Calculated properties

[hybrid DFT (HSE06)] BiPoCl in P3m1: calculated Eg (direct) = 1.34 eV, calculated band gap with SOC = 0.00 eV
[r2SCAN+rVV10] GaBiTe in #6: calculated Eg (direct) = 1.10 eV, calculated band gap with SOC = 0.44 eV
[DFT (r2SCAN)] Rb₃SO₄F in #140: calculated Eg (direct) = 6.08 eV
[GW (G0W0 from r2SCAN)] ordered ZnSn₀.₅Si₀.₅N₂ in #82: calculated Eg (direct) = 3.06 eV, quasiparticle renormalization factor Z at the VBM = 0.77, QP weight at the CBM = 0.81, calculated band gap with SOC = 2.95 eV, calculated SOC-corrected minimum direct gap = 3.06 eV
[DFT (r2SCAN)] Ba3Rh2MoO9 in P63/mmc: calculated Eg (direct) = 1.46 eV
[hybrid DFT (HSE06)] Ga₅As₂PS₃ in #25: calculated Eg (direct) = 2.06 eV, calculated band gap with SOC = 2.05 eV
[hybrid DFT (HSE06)] C8H5NO4 in Pna21: calculated Eg (direct) = 3.95 eV, calculated band gap with SOC = 3.89 eV
[GW (G0W0 from r2SCAN)] PtB₂S₄O₁₆ in #2: calculated Eg (direct) = 6.02 eV, quasiparticle renormalization factor Z at the VBM = 0.81, QP weight at the CBM = 0.81, calculated band gap with SOC = 5.82 eV, calculated SOC-corrected minimum direct gap = 5.82 eV
[hybrid DFT (HSE06)] Ca₃Cs₂Cl₈ in #12: calculated Eg (direct) = 6.69 eV, calculated band gap with SOC = 6.57 eV
[hybrid DFT (HSE06)] C₁₂H₁₄O₃ in #2: calculated Eg (direct) = 5.30 eV, calculated band gap with SOC = 5.22 eV
[hybrid DFT (HSE06)] NpPdAgO₆ in #15: calculated Eg (direct) = 1.38 eV
[r2SCAN+U] Li4Co3OF11 in P1: calculated Eg (direct) = 1.99 eV
[hybrid DFT (HSE06)] C₁₄H₂₂Cd₂N₆O₁₂ in #2: calculated Eg (direct) = 4.70 eV, calculated band gap with SOC = 4.66 eV
[hybrid DFT (HSE06)] cuspidine-type Al₂Nd₄O₉ (remark: 4f levels left out): calculated Eg (direct) = 5.58 eV
[hybrid DFT (HSE06)] β-BiB3O6 in P21/c: calculated Eg (direct) = 5.80 eV, calculated band gap with SOC = 4.60 eV, calculated SOC-corrected minimum direct gap = 4.70 eV [experimental value: BiB3O6 (C2): band gap 4.55 eV (single crystal)]
[hybrid DFT (HSE06)] G-La2Si2O7 in P21/c: calculated Eg (direct) = 6.94 eV, calculated band gap with SOC = 6.93 eV
[hybrid DFT (HSE06)] TlNaK₂F₆ in #225: calculated Eg (direct) = 5.70 eV, calculated band gap with SOC = 5.68 eV, calculated SOC-corrected minimum direct gap = 5.68 eV
[DFT (r2SCAN)] K2Al(SO4)F3 in Pbcn: calculated Eg (direct) = 6.83 eV
[hybrid DFT (HSE06)] AcYO₂Se in #99: calculated Eg (direct) = 4.16 eV, calculated band gap with SOC = 3.82 eV, calculated SOC-corrected minimum direct gap = 3.93 eV
[hybrid DFT (HSE06)] Bi₂Ni₄Hf₃Sb₂ in #121: calculated Eg (direct) = 1.24 eV, calculated band gap with SOC = 0.54 eV, calculated SOC-corrected minimum direct gap = 1.19 eV
[r2SCAN+rVV10] CsRbZnBr4 in P21/m: calculated Eg (direct) = 4.33 eV
[r2SCAN+rVV10] RbLiUSe3 in Cmcm: calculated Eg (direct) = 0.84 eV, calculated band gap with SOC = 0.68 eV
[hybrid DFT (HSE06)] KRbP₃ in #69: calculated Eg (direct) = 1.31 eV, calculated band gap with SOC = 1.31 eV
[hybrid DFT (HSE06)] Cr₂HgSe₃S in #44: calculated Eg (direct) = 0.74 eV
[DFT (r2SCAN)] EuCs₃Sb₂O₆ in #164: calculated Eg (direct) = 0.54 eV, calculated band gap with SOC = 0.46 eV
[hybrid DFT (HSE06)] V₄O₇F₅ in #1: calculated Eg (direct) = 2.83 eV
[hybrid DFT (HSE06)] Rb4BaU3O12 in Im-3m: calculated Eg (direct) = 3.84 eV, calculated band gap with SOC = 3.10 eV, calculated SOC-corrected minimum direct gap = 3.10 eV
[hybrid DFT (HSE06)] Ag2ScAlSe4 in Pmn21: calculated Eg (direct) = 2.70 eV, calculated band gap with SOC = 2.65 eV
[hybrid DFT (HSE06)] ordered Mg₀.₂₅Cd₀.₇₅Br₂ in #166: calculated Eg (direct) = 4.19 eV, calculated band gap with SOC = 4.04 eV, calculated SOC-corrected minimum direct gap = 4.04 eV
[hybrid DFT (HSE06)] C₉H₇BrCl₃N₃ in #4: calculated Eg (direct) = 3.09 eV, calculated band gap with SOC = 3.09 eV
[hybrid DFT (HSE06)] NiMgK₂F₆ in #123: calculated Eg (direct) = 6.38 eV
[hybrid DFT (HSE06)] GdO₂H₂Cl in #11: calculated Eg (direct) = 6.37 eV